1. AgBrCl (#11), under uniaxial strain of -1% in the [010] direction: r²SCAN+D3(BJ) volume 25.6 Å³ per atom
2. CsLi2TeI (#107): GGA-PBEsol volume 32.4 Å³ per atom
3. Zn3Ag (#65): LDA volume 14.1 Å³ per atom
4. Rb2Sb2SSe3 (#1): r²SCAN volume 36.1 Å³ per atom
5. AgIn2Sn (#99): GGA-PBEsol volume 23.1 Å³ per atom
6. Mg2CdZn2S5 (#160): HSE06 volume 22.1 Å³ per atom
7. MgInGa4S8 (#216): GGA-PBEsol volume 19.8 Å³ per atom
8. 2H-CuGaO2 (P63/mmc): PET-OMAD-S (machine-learned potential) volume 10.9 Å³ per atom; vs observed: CuGaO2 (R-3m): volume = 11.32 Å³/atom (diffraction)
9. SrSi2-type BaSi2, -1.2% isotropic strain within the (001) plane: GGA-PBEsol volume 24.3 Å³ per atom; vs observed: unstrained BaSi2 (P-3m1): volume = 25.20 Å³/atom (diffraction)
10. CSi11 (#115): GFN1-xTB (tight binding) volume 19.8 Å³ per atom
11. Nb3Ru4Cu (#139), -2.4% isotropic strain within the (001) plane: GGA-PBEsol volume 14.4 Å³ per atom
12. KYSe2 (#160): GGA-PBEsol volume 28.3 Å³ per atom
13. L12 Ni3Sn (Pm-3m): GGA-PBEsol volume 12.4 Å³ per atom; vs observed: volume = 13.03 Å³/atom (diffraction)
14. trigonal Se (P3121), +0.75% uniaxial strain along [1-100]: rVV10 (remark: doubtful: it relaxed to a cell whose proportions differ from the given one's by over 8%) volume 26.9 Å³ per atom; vs observed: unstrained Se (P3121): volume = 26.10 Å³/atom (diffraction)
15. CuAgB2O4 (C2): MACE-MPA-0+D3(BJ) (machine-learned potential) volume 11.8 Å³ per atom
16. Mg4CuTl (#97): PET-OMat-S (machine-learned potential) volume 21.4 Å³ per atom